GLLB-SC predicts that Al2PAs (space group P3m1, No. 156) has an electron effective mass m* of 0.33 m0. LAK gives TcN (space group Pm-3m, No. 221) (at 1.5 GPa) a DOS near E_F (about ±0.2 eV) of 0.647 states/eV per atom. PW91 predicts that a sheet of Ge2P2Te (-1.2% biaxial strain in its plane) has a DOS near E_F (about ±0.2 eV) of 0.373 states/eV per atom, an E_strain of 3.325 meV atom⁻¹ and a mean in-plane stress (σ_xx + σ_yy)/2 (negative in compression) of -2.013 N/m. PET-MAD-S 1.6 (machine-learned potential) gives Y3TlP4 (space group Pm-3m) a formation energy of -1.3 eV per atom. HSE06 predicts that wurtzite GaAs (space group P63mc) has a theoretical minimum direct band gap of 0.970 eV. Experimentally, GaAs (F-43m) has a band gap of 1.42 eV (300 K, bulk). r2SCAN+rVV10 predicts that ScCl3 (space group R-3, No. 148) (+1.5% isotropic strain within the (0001) plane) (remark: doubtful) has an electron effective mass m* of 4.57 m0. PBEsol predicts that GaAl11 (space group Amm2, No. 38) has a V/N of 16 Å³ per atom. PBEsol gives SrMn2BiO6 (space group I4mm, No. 107) (under uniaxial strain of -1.2% in the [100] direction) a V/N of 11 Å³ per atom. SCAN predicts that TiWO5 (space group Pm) (at 5 GPa) has a theoretical electronic band gap of 1.6 eV. MACE-MPA-0 (machine-learned potential) predicts that W2Mo2GeSi7 (space group Pm, No. 6) has a bulk modulus K of 265 GPa. rev-vdW-DF2 gives W2TiMoSe8 (space group Pmm2, No. 25) (at 1 GPa) a theoretical electronic band gap of 0.0 eV. PBE+D3(BJ) gives Mo4S5SeTe2 (space group P3m1) (at 1 GPa) a ΔV/V of -1.786 %. PBE predicts that Mn3ZnN (space group Pm-3m) has a magnetic moment per atom of 0.8 Bohr magnetons per atom. PBEsol predicts that Pb3Sn2S7 (space group I4/mmm, No. 139) has a V/N of 24 Å³ per atom. PET-OMat-S (machine-learned potential) predicts that Sr2FeO3Cl (space group P4/nmm) (+3% uniaxial strain along [110]) has a V/N of 17 Å³ per atom. In experiments on unstrained Sr2FeO3Cl (P4/nmm), the volume is 15.72 Å³/atom (diffraction). PBEsol gives ScIn3N4 (space group P3m1, No. 156) (remark: without LO-TO splitting) a highest optical phonon frequency at Γ of 615 1/cm. r²SCAN predicts that Sn3Bi2 (space group P-3m1, No. 164) (remark: doubtful: it includes the strain energy of another functional's geometry) has a formation energy of 0.2 eV per atom. PET-OMat-S+D3(BJ) (machine-learned potential) predicts that Mg3SSe2 (space group P-6m2, No. 187) (remark: without LO-TO splitting) has a highest optical phonon frequency at Γ of 372 1/cm. rSCAN predicts that SnGeSi2O8 (space group Immm, No. 71) has a theoretical minimum direct band gap of 2.839 eV. PET-OMAD-S (machine-learned potential) predicts that Ag2CoAl (space group P4/mmm, No. 123) (at 4 GPa) has a frequency of the lowest Γ-point optical mode (negative values denote imaginary frequencies) of 107.4 1/cm. PBEsol gives cubic SrVO3 (ferromagnetic configuration) (remark: doubtful) a maximum site-projected spin moment of 0.255 Bohr magnetons. r²SCAN predicts that TaZrC2 (space group R-3m, No. 166) (cell parameters taken from TaNbC2) has a theoretical electronic band gap of 0.0 eV. PBE predicts that IrO2 (space group P4_2/mnm, No. 136) (at 8 GPa) has a DOS near E_F (about ±0.2 eV) of 0.460 states/eV per atom. PET-OMAD-S (machine-learned potential) gives hexagonal close-packed Ru (-1.5% isotropic strain within the (10-10) plane) (remark: without LO-TO splitting) a highest optical phonon frequency at Γ of 280 1/cm.